First-principles data

With HSE06, we obtain for a two-dimensional crystal of PbFCl-type SrFI (2 layers thick) a computed E$_g$^dir of 5.572 eV.
With PBE0@PBE, we obtain for a two-dimensional crystal of Mo$_2$ZrO$_8$ [P$\bar{3}$m1] (3 layers thick) a computed E$_g$^dir of 5.732 eV.
Calculations on AlGaScN$_3$ [Imm2] with r2SCAN yield a computed E$_g$^dir of 2.521 eV.
With PBEsol, we obtain for the (11$\bar{2}$0) ordered SnSe$_{0.5}$Te$_{0.5}$ surface [R$\bar{3}$m] (film 4.3 angstroms in thickness) a computed E$_g$^dir of 1.119 eV.
Calculations on BN [F$\bar{4}$3m] with PBE0@PBE yield a computed E$_g$^dir of 11.35 eV. In experiments on BN (hexagonal (h-BN), P63/mmc), the smallest direct gap is 6.45 eV (film, doped, 300 K, photocurrent excitation spectroscopy).
Calculations on the (001) surface of rock-salt CsCl [Fm-3m] (3.4 Å film) with PBEsol yield a computed E$_g$^dir of 4.541 eV. In the lab, bulk CsCl (Pm-3m) shows a band gap of 8.3 eV.
Calculations on a two-dimensional crystal of GaInSSe [R3m] (3 layers thick) with HSE06 yield a computed E$_g$^dir of 1.811 eV.
With r2SCAN+D3(BJ), we obtain for the (100) surface of In5P3Sb2 [Imm2] (8.6 Å film) a computed E$_g$^dir of 1.367 eV.
With PBE, we obtain for the (100) surface of LaCuOSe [P4/nmm] (6.0 Å film) a computed E$_g$^dir of 1.074 eV. Measurements on bulk LaCuOSe (P4/nmm) find a band gap of 2.8 eV (powder, diffuse reflectance absorption edge).
With rev-vdW-DF2, we obtain for a sheet of HfZr2S6 [C2/m] (1 layer) a computed E$_g$^dir of 1.247 eV.
With HSE06, we obtain for a two-dimensional crystal of ordered GaTe$_{0.5}$Se$_{0.5}$ [P$\bar{3}$m1] (2 layers thick) a computed E$_g$^dir of 1.884 eV. When GaTe0.5Se0.5 (alloy, monoclinic, C2/m) is measured, the band gap is 1.8 eV (nanostructure, photoluminescence).
With HSE06@PBE, we obtain for the (100) tetragonal rutile SnO$_2$ surface (film 9.5 angstroms in thickness) a computed E$_g$^dir of 3.126 eV. Experiment gives bulk SnO2 (P42/mnm) a band gap of 3.6 eV (300 K, optical).
With PBE0@PBE, we obtain for HfSSe [P3m1] a computed E$_g$^dir of 3.211 eV.
Calculations on a (0001)-oriented slab of SiO$_2$ (roughly 9 Å in thickness, outermost O sites occupied by S) with PBEsol yield a computed E$_g$^dir of 2.894 eV.
With r2SCAN, we obtain for the (100) surface of Sc2S2Se [I-4m2] (11.3 Å film) a computed E$_g$^dir of 0.386 eV.
Calculations on the (100) Ca$_4$AsSbO surface [I4mm] (film 4.6 angstroms in thickness) with PBE yield a computed E$_g$^dir of 1.161 eV.